Simulation summary

Hf2NbMn8Al [P3m1], (20-21) surface by r2SCAN => surface energy per unit area 2.10 J m⁻²
YInS3 [Pnma] by r2SCAN => crystal density 4.73 g cm⁻³, energy relative to competing phases 84 meV per atom, cohesive energy per atom 4.58 eV/atom
SrZn2As2 [P-3m1, #164] by r²SCAN+rVV10 => G 39 GPa, Young modulus 97 GPa
C6N4S2Cl2 [P21/c] by HSE06 => calculated minimum direct band gap 1.81 eV
Ta4W [I4/m, #87], Cu as a dilute alloying solute by r2SCAN => ΔH_sol(Cu) 0.80 eV, Cu dissolution enthalpy under solute-saturated conditions 0.80 eV, Cu impurity relaxation volume Ω_rel -3.6 Å³, ΔH_sol(saturation) − ΔH_sol(elemental reference) 0.00 eV
Ca3SnSe4 [Cmmm, #65] by the study of doping limits (r²SCAN, against HSE06's band edges) => Fermi-level limit for hole doping, measured upward from the top of the valence band -0.48 eV, depth of the n-type pinning level below the bottom of the conduction band 1.37 eV
Zr8WMo15O64 [Cm, #8] by rev-vdW-DF2 => formation energy from the elements -2.48 eV/atom
LaIr2O6 [P-31m] by r2SCAN => volume per atom 13.6 Å³ per atom
Pr2ErSi2(301) surface [P4/mbm, #127] by r2SCAN => surface energy per unit area 1.24 J m⁻²
mu-W6Fe7(02-21) surface by r2SCAN => surface energy per unit area 3.08 J m⁻²
Li2Zn3Ge6O16 [P2_1, #4] by r2SCAN => crystal density 5.43 g cm⁻³, energy relative to competing phases 5 meV per atom, cohesive energy per atom 4.70 eV/atom
Ca2Mn3O8(31-1) surface [C2/m, #12] by r2SCAN => energy of adsorption of CO at a metal or metalloid ion site -0.32 eV
LaSF [P4/nmm] by HSE06 => calculated minimum direct band gap 2.39 eV; vs experiment: band gap 2.71 eV (powder, diffuse reflectance)
Mg5HgO6 [C2/m, #12] by HSE06 => calculated band gap 3.04 eV
Ga2Al3O8 [C2/m, #12] by PBEsol => volume per atom 9.8 Å³ per atom
Ag2MgSiTe4 [I-42m, #121] by r²SCANh => calculated minimum direct band gap 1.52 eV, bandgap calculated with spin–orbit coupling (SOC) 1.32 eV, crystal density 5.18 g cm⁻³, energy relative to competing phases 16 meV per atom